Computed values

- L21 Pd2MnSb: DFT-LDA electronic density of states near the Fermi level (within about 0.2 eV) 0.456 states/eV per atom, ⟨v_F⟩ 5.235 10⁵ m/s, spin polarisation in the vicinity of the Fermi level -19.21 %, maximum local spin moment 3.864 μ_B; vs expt.: ordered moment 4.4 μB (for Mn, magnetic and neutron diffraction study)
- CsCl-type AlRu: SevenNet-l3i5 (machine-learned potential) Hill-averaged shear modulus G_H 64.58 GPa, Young's modulus E in the Hill approximation 175.6 GPa, elastic tensor component C11 329.3 GPa, elastic tensor component C12 147.6 GPa, elastic tensor component C44 51.26 GPa, Voigt-Reuss-Hill Poisson ratio ν_VRH 0.359; vs expt.: shear modulus 106 GPa (polycrystal, experimental column of Table 8), Young's modulus 267 GPa (B2), Poisson's ratio 0.28 (polycrystal, experimental column of Table 8)
- rhombohedral NbKO3, +1% uniaxial strain along [11-20], other dimensions held: HSE06@PBE calculated E_gap 4.31 eV
- AlGaPSb in Pmm2: GGA-PBE Hill-averaged shear modulus G_H 36.49 GPa, Young's modulus E in the Hill approximation 90.96 GPa, Voigt-Reuss-Hill Poisson ratio ν_VRH 0.246, Vickers hardness (empirical model) 5.510 GPa, isotropic aggregate V_P 5.136 km s⁻¹
- fluorite-type PtAl2: PET-OMat-S (machine-learned potential) isotropic aggregate V_P 4.512 km s⁻¹, transverse wave speed c_T in a polycrystalline solid 1.615 km s⁻¹, Θ_D (elastic) 209.9 K
- MoVGeSi3 in Amm2: vdW-DF calculated E_gap 0.00 eV
- ordered Sn0.125Ge0.875 in P3m1: RPBE E_f 0.04 eV/atom
- ordered Ge0.25Si0.75O2 in C2/m, +1% uniaxial strain along [001]: DFT-LDA electron band mass 0.48 m₀
- InAlPBi in Pmm2: r²SCAN (remark: doubtful) Hill-averaged shear modulus G_H 27.79 GPa, Young's modulus E in the Hill approximation 71.48 GPa, Voigt-Reuss-Hill Poisson ratio ν_VRH 0.286, isotropic aggregate V_P 4.088 km s⁻¹, transverse wave speed c_T in a polycrystalline solid 2.238 km s⁻¹, Θ_D (elastic) 243.0 K
- B20 NiSi in P213: PET-OMat-S (machine-learned potential) average volume per atom 11.4 Å3/atom; vs expt.: NiSi (Pnma): volume 12.15 Å³/atom (diffraction)
- Ga2AlAs3 in C2221: GGA-PBE volumetric mass density 4.572 g/cm3, ⟨d_NN⟩ 2.484 Å, unit-cell edge length a 5.742 Å, b 17.23 Å, unit-cell parameter c 5.745 Å
- Sn3CuO4, two-dimensional (2D) nanosheet, +3% uniaxial strain in its plane, at right angles to a shortest lattice vector: GGA-PBEsol (remark: doubtful) electronic density of states near the Fermi level (within about 0.2 eV) 0.220 states/eV per atom
- α-SnO in P4/nmm: DFT-LDA electronic density of states near the Fermi level (within about 0.2 eV) 0.063 states/eV per atom
- HfSe2, two-dimensional (2D) nanosheet: LAK conduction band minimum below the vacuum level 4.77 eV
- InCd in Pm-3m: PBEsol+D3 (remark: doubtful: it includes the strain energy of another functional's geometry) total-energy difference E − E_Cmmm 31.80 meV/atom
- β-Hg: revPBE electronic density of states near the Fermi level (within about 0.2 eV) 0.246 states/eV per atom, ⟨v_F⟩ 12.14 10⁵ m/s, elastic tensor component C11 44.20 GPa, elastic tensor component C12 24.74 GPa, elastic tensor component C13 17.61 GPa, elastic tensor component C33 -5.21 GPa
- AlB3P4 in P-43m: GGA-PBEsol average volume per atom 13.7 Å3/atom
- VSrSb2 in I4/mmm: GGA-PBEsol electronic density of states near the Fermi level (within about 0.2 eV) 0.677 states/eV per atom, maximum local spin moment 1.271 μ_B
- TaNb2VC2 in Cm, +2.4% uniaxial strain along [100]: SCAN calculated E_gap 0.00 eV
- AlGaO3 in R3c, +1.6% biaxial strain in the (0001) plane: GLLB-SC (remark: doubtful) hole conductivity effective mass (directional harmonic mean) 1.059 m₀
- AlTi4GeC2 in P-6m2: GGA-PBE unit-cell edge length a 3.078 Å, unit-cell parameter c 13.37 Å, volumetric mass density 4.771 g/cm3, ⟨d_NN⟩ 2.292 Å, d_min(Ge–first shell) 2.763 Å, distance from germanium to the furthest atom in its first coordination sphere 3.078 Å
- HfWS2Se2 in P3m1, at 2 GPa: optB88-vdW electronic density of states near the Fermi level (within about 0.4 eV) 0.195 states/eV per atom
- ordered Sc0.75Al0.25N in Cmmm, +1.6% biaxial strain in the (001) plane, other dimensions held: r²SCAN calculated smallest valence-to-conduction band gap at the same k-point 0.706 eV
- MoS2, two-dimensional (2D) nanosheet, +3% uniaxial strain along a shortest lattice vector: HSE IP 6.34 eV
- Al4O5 in Cmcm, on the lattice of Fe4O5: HSE calculated smallest valence-to-conduction band gap at the same k-point 1.246 eV
- Ge2Sb2Se2Te3 in Cm: GGA-PBEsol E_f -0.11 eV/atom
- Ti2ZrNbO8 in I-4m2: r²SCAN (remark: doubtful) electronic density of states near the Fermi level (within about 0.4 eV) 0.282 states/eV per atom
- Ni5Mg4Ga in P4/m: PET-OMat-S (machine-learned potential) bulk elastic modulus 96 GPa
- RbNiCl3 in P63/mmc, -1.5% biaxial strain in the (0001) plane: GGA-PBE total magnetic moment per atom 0.40 μ_B/atom
- W2MoN3 in P-6m2: DFT-LDA average volume per atom 9.9 Å3/atom
- delta-WN in P-6m2: PBE+SOC average volume per atom 10.3 Å3/atom; vs expt.: volume 10.23 Å³/atom (diffraction)
- Cd6S4SeTe in P3m1: SevenNet-0 (machine-learned potential) min. optical phonon freq. at Γ (imag. as negative) 20.03 cm^-1